Simulation summary

crystal  symmetry  case  method  remark  mean atomic volume [Å³ per atom]  experiment
hexagonal cadmium(II) telluride  P6422, #181  uniaxial strain ε = +1% along [0001]  GGA-PBEsol  -  31  unstrained CdTe (F-43m): volume = 34.01 Å³/atom (diffraction)
tetragonal zirconium disulphide  P42/nmc, #137  -  WC  -  20  -
chalcopyrite zinc tin diarsenide  I-42d, #122  -  PET-OMat-S (machine-learned potential)  -  26  volume = 25.04 Å³/atom (diffraction)
rhombohedral GeTiO3  R-3, #148  under biaxial strain of -1% in the (0001) plane  rev-vdW-DF2  -  14  -
WMoS4  P-6m2  +1% uniaxial strain along [1-100]  GFN1-xTB (tight binding)  doubtful: it relaxed to a cell whose proportions differ from the given one's by over 8%  17  -
Cd4SeTe3  Pmm2  -1.5% biaxial strain in the (100) plane  GGA-PBEsol  -  32  -
monoclinic VCa2N3  C2/c, #15  -  PET-OMAD-S (machine-learned potential)  -  14  volume = 14.09 Å³/atom (293 K, diffraction)
orthorhombic Ti2SrCaO6  Pmm2, #25  under biaxial strain of -1% in the (001) plane  GGA-PBE  -  12  -